compound & symmetry & measured & functional & remark & calculated band gap [eV] \\
\hline
Ga$_{2}$GeI$_{8}$ & No. 12 & - & HSE06 hybrid DFT & - & 2.7 \\
GdBiS$_{3}$ & No. 161 & - & HSE06 hybrid DFT & - & 2.4 \\
Ta$_{11}$RuSi$_{24}$ & No. 5 & - & DFT (PBEsol) & - & 0.0 \\
CdZn2O3 & Cmc21 & - & DD-r²SCANH with spin-orbit coupling & - & 2.3 \\
Nd2Pt2O7 & Fd-3m & - & HSE06 hybrid DFT & 4f levels left out & 2.7 \\
CaPb$_{15}$O$_{16}$ & No. 8 & - & HSE06+D3 & - & 3.0 \\
palmierite-type Sr$_{3}$V$_{2}$O$_{8}$ & - & band gap = 3.75 eV (powder, UV-vis diffuse reflectance) & DD-RSH-CAM with spin-orbit coupling & - & 7.2 \\
tetradymite-type Bi$_{2}$TeSe$_{2}$ & - & Bi2TeSe2 (alloy, R-3m): band gap = 0.25 eV (ARPES at 10-80 K) & HSE06 hybrid DFT & - & 1.2 \\